Computed values

Experimentally, MnAlGe (P4/nmm) has a band gap of 0 eV (metallic, no gap).
Q: What does HISS give for the manganese aluminum germanide MnAlGe (Pmmn) (spins up-up-down-down)?
A: The computed band gap Eg is 0.00 eV.

Q: What does GFN1-xTB (tight binding) give for W2Se (C2/m)?
A: The electronic DOS in a window of about ±0.4 eV centered on the Fermi energy is 0.551 states/eV per atom.

Q: What does LDA give for Ca2AuZn2 (Immm)?
A: The computed band gap Eg is 0.00 eV.

Q: What does PET-OMat-S (machine-learned potential) give for the lithium silver lutetium sulfide Li3AgLu4S8 (P-3m1)?
A: The average volume per atom is 20.2 Å³/atom.

Q: What does GLLB-SC give for Mg2Pb2SSe3 (P4mm) (at 3 GPa)?
A: The hole effective mass mh* harmonically averaged over directions is 0.297 m0.

Task: estimate the r2SCAN+D3(BJ)+SOC result for Mg2In4AlZnSn4 (I222) (-1.5% biaxial strain in the (010) plane).
Answer: electronic DOS in a window of about ±0.4 eV centered on the Fermi energy 0.342 states/eV per atom

Task: estimate the MACE-MPA-0 (machine-learned potential) result for PaAsSe (P4/nmm).
Answer: GH 43.88 GPa, Young's modulus (Voigt–Reuss–Hill average) 113.8 GPa, elastic stiffness c11 135.7 GPa, elastic stiffness c12 88.64 GPa, elastic stiffness c13 62.91 GPa and elastic stiffness c33 142.5 GPa

Q: What does rVV10 give for the lutetium iron carbide LuFeC2 (P4/nmm)?
A: The ΔEf is -0.27 eV/atom.

Task: estimate the PBEsol result for FePt2Ga (I4/mmm) (-1% uniaxial strain along [001]).
Answer: element-resolved orbital moment for the most magnetic element 0.016 Bohr magnetons, energy difference ΔE with respect to the unstrained lattice 0.813 meV per atom and uniaxial stress σ (positive in tension) -1.735 GPa

Task: estimate the MS1 result for Al2In2NAs3 (Pmm2).
Answer: ΔEf -0.36 eV/atom

Task: estimate the HISS result for the Co-Ni-Cu compound Co2Ni2Cu3 (Imm2).
Answer: computed band gap Eg 0.00 eV

Task: estimate the PET-MAD-S 1.6+D3(BJ) (machine-learned potential) result for Zn3MgS3Te (P3m1) (+4.5% shear strain between [0001] and [1-100]).
Answer: energy difference ΔE with respect to the unstrained lattice 2.878 meV per atom and stress in shear 0.893 GPa

Q: What does PBEsol+DMFT give for LaScRu2O6 (R3)?
A: The long-time d-shell moment in the paramagnet (maximum over sites) is 0.761 Bohr magnetons, the max. instantaneous d moment is 1.446 Bohr magnetons and the ratio of the quasiparticle effective mass to the band mass is 2.363.

Task: estimate the PBEsol result for Li6AsSb (P-6m2) (remark: without LO-TO splitting).
Answer: highest optical phonon frequency at Γ 464 1/cm

Task: estimate the rVV10 result for C6H8Ga2O4 (P-1).
Answer: bulk elastic modulus 28 GPa

Task: estimate the r²SCAN result for the V-Ru compound V2Ru (I4/mmm).
Answer: elastic stiffness c13 149.4 GPa, elastic stiffness c33 445.7 GPa, elastic stiffness c44 102.1 GPa, VRH Poisson's ratio 0.306, longitudinal wave speed cL in a polycrystal 6.870 km/s and aggregate shear-wave velocity VS 3.632 km/s

Q: What does LAK give for L12 Rh3Ti (+3.6% shear strain between [110] and [001])?
A: The electronic DOS in a window of about ±0.2 eV centered on the Fermi energy is 0.887 states/eV per atom, the avg. Fermi velocity vF is 4.114 10⁵ m/s, the energy difference ΔE with respect to the unstrained lattice is 9.248 meV per atom and the stress in shear is 5.655 GPa.

Q: What does PET-MAD-S 1.6+D3(BJ) (machine-learned potential) give for Cd6S5Te (R3) (at 1.5 GPa)?
A: The average volume per atom is 25.7 Å³/atom.

Task: estimate the r2SCAN+rVV10 result for FeBaS2O8 (P-3m1) (+0.75% uniaxial strain along [0001]).
Answer: net spin moment 0.33 μB/atom

Task: estimate the PBEsol result for ScCsSSe (R3m).
Answer: θD^el 277.7 K

Task: estimate the HSE06 result for In6CN2 (C2/m).
Answer: computed band gap Eg 0.00 eV

Task: estimate the GFN1-xTB (tight binding) result for Ge9Sn (I-4) (+1.6% biaxial strain in the (001) plane, other dimensions held).
Answer: electronic DOS in a window of about ±0.2 eV centered on the Fermi energy 0.014 states/eV per atom, energy difference ΔE with respect to the unstrained lattice 5.951 meV per atom and average in-plane stress (tensile positive) 2.306 GPa

Task: estimate the r²SCAN result for the cesium aluminum sulfide CsAl5S8 (C2/m).
Answer: crystal density 3.208 g/cm3, mean nearest-neighbour (NN) spacing 2.428 angstrom, lattice parameter a 17.89 angstrom, length of lattice vector b 3.552 angstrom, cell parameter along the c axis 8.825 angstrom and conventional-cell β 104.5 °

In experiments on unstrained Bi2Se3 (tetradymite, R-3m), the band gap is 0.27 eV (298 K).
Q: What does HSE06 give for Bi2Se3 (P31c) (+1% biaxial strain in the (10-10) plane)?
A: The computed Eg^dir is 1.394 eV.

Task: estimate the MACE-MPA-0 (machine-learned potential) result for Mo5Fe (C2/m).
Answer: lowest zone-centre optic mode frequency (negative when imaginary) 125.8 1/cm

Task: estimate the PBEsol result for Ba7As3N2 (I4/mmm).
Answer: average volume per atom 31.3 Å³/atom

Q: What does HSE06 give for the gold thallium telluride AuTlTe2 (I-42d)?
A: The computed band gap Eg is 0.00 eV.

Task: estimate the MACE-MPA-0 (machine-learned potential) result for the manganese copper boride MnCu2B4 (Immm) (remark: doubtful: it relaxed to a cell whose proportions differ from the given one's by over 8%).
Answer: average volume per atom 8.3 Å³/atom

Q: What does PET-OMat-S (machine-learned potential) give for the Rh-Pt compound Rh2Pt3 (R-3m)?
A: The elastic stiffness c44 is 56.17 GPa, the VRH Poisson's ratio is 0.355, the longitudinal wave speed cL in a polycrystal is 4.420 km/s, the aggregate shear-wave velocity VS is 2.098 km/s and the θD^el is 284.9 K.

Q: What does MACE-MPA-0 (machine-learned potential) give for the potassium barium tantalum oxide KBaTa2O6 (Fm-3m)?
A: The bulk elastic modulus is 168 GPa.

Q: What does PET-OMat-S (machine-learned potential) give for MnCo3Fe2Ni2 (P-4m2) (remark: not the ground state)?
A: The ΔEf is 0.01 eV/atom.

Task: estimate the LDA result for PbSrH2O2ClBr (P3m1) (+1.6% uniaxial strain along [11-20]).
Answer: electron effective mass m* 0.44 m0